| Formula | Space group | System | Theory | Average volume per atom [Å3/atom] | observed |
|---|---|---|---|---|---|
| CdPb3Se4 | P4/mmm | +2% (100) biaxial strain | r2SCAN-L | 29 | - |
| MoSe2 (molybdenum diselenide) | C2/m | at 1 GPa | optPBE-vdW | 21 | - |
| chalcopyrite copper gallium sulfide | - | uniaxial [110] strain of -3% | r²SCAN | 18 | unstrained CuGaS2 (I-42d): volume 18.72 Å³/atom (diffraction) |
| CuTiSc | P4/nmm | - | r²SCAN | 17 | - |
| Mn3NbTi2 | P4/mmm | - | r²SCAN | 13 | - |
| Ni2Ge (dinickel germanide) | P-62m | - | r²SCAN | 12 | - |
| PdPtCo2 | P4/mmm | uniaxial [001] strain of +0.5% | EAM (force field) | 13 | - |
| Pd3V | P6_3/mmc | +0.75% (0001) biaxial strain | rVV10 | 15 | unstrained Pd3V (I4/mmm): volume 14.34 Å³/atom (diffraction) |
| NiCo4Fe4Pd | P4mm | - | PBEsol | 11 | - |
| hexagonal rubidium hexafluoromanganate(IV) | - | treated as non-magnetic | PBEsol | 16 | Rb2MnF6 (P63mc): volume 15.67 Å³/atom (diffraction) |
| Sn2Ni3Co | P-3m1 | - | PET-OMat-S (machine-learned potential) | 14 | - |
| Al4Ga3InN8 | P3m1 | at 6 GPa | r²SCAN | 11 | - |
| Mo2TiHfN2 | Pm | - | PBEsol | 12 | - |
| C14H16Sb2S6 | P-1 | at 4 GPa | rVV10 | 11 | - |
| Hf3S4Te2 | P3m1 | - | r2SCAN+D3(BJ) | 25 | - |
| LaGe (lanthanum monogermanide) | Cmcm | - | r2SCAN+SOC | 27 | - |
| C16H10O4S10 | P-1 | at 1 GPa | rVV10 | 12 | C16H10O4S10 (P-1) at ambient pressure: volume 13.41 Å³/atom (110 K, diffraction) |
| Ni2RuTiGe2 | P4mm | - | r²SCAN | 13 | - |
| Cu2PdSc2 | I4/mmm | - | PET-MAD-S 1.6 (machine-learned potential) | 16 | - |
| Fe3Ta2Ti | P4/mmm | - | LDA | 13 | - |
| Pd2Mo | Cmcm | - | PBEsol | 15 | - |
| Pd8Ta | I4/mmm | - | r²SCAN | 15 | - |
| PbCaBa | Pnma | at 2 GPa | r²SCAN | 37 | - |
| TiH4 | C2/c | at 2 GPa | r2SCAN+rVV10 | 6 | - |
| CoAu2GeS4 | Pmn2_1 | ferromagnetic | PBEsol | 19 | - |
| NiCo3Ti2SiGe3 | P1 | uniaxial [100] strain of -2% | HSE06 | 13 | - |
| Zr4ZnC2Bi | P-6m2 | -2% (10-10) biaxial strain | MACE-MPA-0 (machine-learned potential) | 18 | - |
| Eu3Mg4Y | P4/mmm | - | r²SCAN | 31 | - |
| HgCd2Mg3Se6 | P3m1 | - | SG4 | 27 | - |
| Sc3TeS2 | P-3m1 | at 1 GPa | rev-vdW-DF2 | 22 | - |
| Nb7Ni6 | R-3m | - | r²SCAN | 14 | - |
| Ni5Fe3 | R-3m | at 2.5 GPa | PBEsol | 11 | - |